Computed values

Y3Sc2InN6 (space group P3m1); DFT (r2SCAN) (remark: doubtful); lattice thermal conductivity at room temperature, averaged over x, y and z 8.562 W/m·K; κ_lat ⊥ c at room temperature 9.550 W/m·K; lattice thermal conductivity κL along c at room temperature 6.587 W/m·K; κl,avg (300 K, no isotope scattering) 8.565 W/m·K
Al3NAs2 (space group I-4m2), at 16 GPa; DFT (r2SCAN) (remark: doubtful: two programs disagree under PBEsol); lattice thermal conductivity at room temperature, averaged over x, y and z 17.40 W/m·K; κ_lat ⊥ c at room temperature 22.42 W/m·K; κl,avg (300 K, no isotope scattering) 17.40 W/m·K
zincblende InSb; DFT-PBEsol; lattice thermal conductivity at room temperature, averaged over x, y and z 13.91 W/m·K; κl,avg (300 K, no isotope scattering) 14.00 W/m·K; vs measured: thermal conductivity = 17 W/(m K) (zincblende, 298 K)
Ag1 Al2 Cu1 O4 (space group No. 164), 2 + 2 superlattice; PET-OMat-S (machine-learned potential); lattice thermal conductivity at room temperature, averaged over x, y and z 27.71 W/m·K; κ_lat ⊥ c at room temperature 32.13 W/m·K; lattice thermal conductivity κL along c at room temperature 18.85 W/m·K; κl,avg (300 K, no isotope scattering) 27.97 W/m·K
Al6 As7 B1 (space group No. 160); DFT (r2SCAN) (remark: doubtful: two programs disagree under PBEsol); lattice thermal conductivity at room temperature, averaged over x, y and z 24.22 W/m·K; lattice thermal conductivity κL along c at room temperature 21.18 W/m·K; κl,avg (300 K, no isotope scattering) 24.24 W/m·K
2H-WSe₂, -3% uniaxial strain along [11-20]; PET-OMAD-S+D3(BJ) (machine-learned potential); lattice thermal conductivity at room temperature, averaged over x, y and z 44.23 W/m·K; κ_lat ⊥ c at room temperature 63.52 W/m·K; lattice thermal conductivity κL along c at room temperature 5.648 W/m·K; κl,avg (300 K, no isotope scattering) 48.69 W/m·K; vs measured: unstrained WSe2 (P63/mmc): thermal conductivity = 2 W/(m K) (along c, bulk), thermal conductivity = 40 W/(m K) (in the basal plane, 295 K, time-domain thermoreflectance), thermal conductivity = 2.45 W/(m K) (along c, 295 K, time-domain thermoreflectance)
Mg3ZnO4 (space group Cmmm); DFT (r2SCAN); lattice thermal conductivity at room temperature, averaged over x, y and z 20.36 W/m·K; κl,avg (300 K, no isotope scattering) 21.23 W/m·K
chalcopyrite MgSiN2 (space group I-42d), +3% uniaxial strain along [110]; PET-OMat-S (machine-learned potential); lattice thermal conductivity at room temperature, averaged over x, y and z 42.91 W/m·K; κ_lat ⊥ c at room temperature 45.65 W/m·K; lattice thermal conductivity κL along c at room temperature 37.43 W/m·K; κl,avg (300 K, no isotope scattering) 45.05 W/m·K; vs measured: unstrained MgSiN2 (Pna21): thermal conductivity = 21.9 W/(m K) (ceramic), thermal conductivity = 23 W/(m K) (polycrystal, 300 K)
CaZnOS (space group P63mc); PET-MAD-S 1.6 (machine-learned potential); lattice thermal conductivity at room temperature, averaged over x, y and z 5.890 W/m·K; κ_lat ⊥ c at room temperature 6.488 W/m·K; lattice thermal conductivity κL along c at room temperature 4.694 W/m·K; κl,avg (300 K, no isotope scattering) 6.008 W/m·K
trigonal Se, +1.5% biaxial strain in the (0001) plane; PET-OMat-S+D3(BJ) (machine-learned potential); lattice thermal conductivity at room temperature, averaged over x, y and z 2.386 W/m·K; κ_lat ⊥ c at room temperature 1.350 W/m·K; lattice thermal conductivity κL along c at room temperature 4.457 W/m·K; κl,avg (300 K, no isotope scattering) 2.430 W/m·K; vs measured: unstrained Se (P3121): thermal conductivity = 2.04 W/(m K) (300 K), thermal conductivity = 1.3 W/(m K) (in the basal plane, 300 K, compiled reference value); unstrained Se (gray (trigonal), P3121): thermal conductivity = 4.52 W/(m K) (along c, 298 K)
ordered Mg₀.₂₅Cd₀.₅Hg₀.₂₅Se (space group No. 38); DFT (r2SCAN) (remark: doubtful); lattice thermal conductivity at room temperature, averaged over x, y and z 1.627 W/m·K; κl,avg (300 K, no isotope scattering) 1.646 W/m·K
Al1 O6 Sc1 W1 (space group No. 149); DFT-PBEsol (remark: doubtful: two programs disagree under PBEsol); lattice thermal conductivity at room temperature, averaged over x, y and z 6.319 W/m·K; κ_lat ⊥ c at room temperature 6.388 W/m·K; κl,avg (300 K, no isotope scattering) 6.336 W/m·K
Ca1 Cd2 O3 (space group No. 164); PET-OMAD-S (machine-learned potential); lattice thermal conductivity at room temperature, averaged over x, y and z 5.106 W/m·K; κ_lat ⊥ c at room temperature 5.572 W/m·K; lattice thermal conductivity κL along c at room temperature 4.176 W/m·K; κl,avg (300 K, no isotope scattering) 5.161 W/m·K
hexagonal LiO; DFT (r2SCAN); lattice thermal conductivity at room temperature, averaged over x, y and z 7.784 W/m·K; κ_lat ⊥ c at room temperature 8.368 W/m·K; lattice thermal conductivity κL along c at room temperature 6.616 W/m·K; κl,avg (300 K, no isotope scattering) 7.868 W/m·K
ordered SrSe₀.₅Te₀.₅ (space group No. 166); PET-OMAD-S (machine-learned potential); lattice thermal conductivity at room temperature, averaged over x, y and z 6.402 W/m·K; κ_lat ⊥ c at room temperature 6.026 W/m·K; lattice thermal conductivity κL along c at room temperature 7.154 W/m·K; κl,avg (300 K, no isotope scattering) 6.602 W/m·K
Mg1 O4 S1 (space group No. 141); PET-OMat-S (machine-learned potential); lattice thermal conductivity at room temperature, averaged over x, y and z 2.526 W/m·K; κ_lat ⊥ c at room temperature 2.242 W/m·K; lattice thermal conductivity κL along c at room temperature 3.095 W/m·K; κl,avg (300 K, no isotope scattering) 2.546 W/m·K
PbHfO3 (space group R-3); DFT (r2SCAN) (remark: doubtful); lattice thermal conductivity at room temperature, averaged over x, y and z 6.808 W/m·K; κ_lat ⊥ c at room temperature 9.719 W/m·K; κl,avg (300 K, no isotope scattering) 6.819 W/m·K
SrCd3C4N8 (space group R-3m); DFT-PBEsol (remark: doubtful: two programs disagree under PBEsol); lattice thermal conductivity at room temperature, averaged over x, y and z 3.360 W/m·K; lattice thermal conductivity κL along c at room temperature 4.039 W/m·K; κl,avg (300 K, no isotope scattering) 3.370 W/m·K
Mg3NBi (space group Pm-3m), at 20 GPa; PET-OMat-S+D3(BJ) (machine-learned potential); lattice thermal conductivity at room temperature, averaged over x, y and z 15.05 W/m·K; κl,avg (300 K, no isotope scattering) 15.90 W/m·K
2H-ZnS, +1.5% uniaxial strain along [1-100]; PET-OMat-S (machine-learned potential); lattice thermal conductivity at room temperature, averaged over x, y and z 29.74 W/m·K; κ_lat ⊥ c at room temperature 29.94 W/m·K; lattice thermal conductivity κL along c at room temperature 29.34 W/m·K; κl,avg (300 K, no isotope scattering) 32.16 W/m·K; vs measured: unstrained ZnS (F-43m): thermal conductivity = 27 W/(m K) (m-ZnS grade); unstrained ZnS (wurtzite, P63mc): thermal conductivity = 27 W/(m K) (in the basal plane)
Ge1 Si2 (space group No. 74); PET-OMat-S (machine-learned potential); lattice thermal conductivity at room temperature, averaged over x, y and z 48.87 W/m·K; κl,avg (300 K, no isotope scattering) 54.70 W/m·K
ordered Mg₀.₆Cd₀.₄O (space group No. 71); PET-OMAD-S (machine-learned potential); lattice thermal conductivity at room temperature, averaged over x, y and z 6.824 W/m·K; κl,avg (300 K, no isotope scattering) 6.929 W/m·K
ZnAl2O4 spinel (space group Fd-3m); PET-MAD-S 1.6 (machine-learned potential); lattice thermal conductivity at room temperature, averaged over x, y and z 25.81 W/m·K; κl,avg (300 K, no isotope scattering) 26.57 W/m·K; vs measured: thermal conductivity = 27.3 W/(m K) (ceramic, 97.0% dense, xenon flash)
Mg5 O6 Zn1 (space group No. 164), at 20 GPa; PET-MAD-S 1.6+D3(BJ) (machine-learned potential); lattice thermal conductivity at room temperature, averaged over x, y and z 37.64 W/m·K; κ_lat ⊥ c at room temperature 43.92 W/m·K; lattice thermal conductivity κL along c at room temperature 25.10 W/m·K; κl,avg (300 K, no isotope scattering) 42.54 W/m·K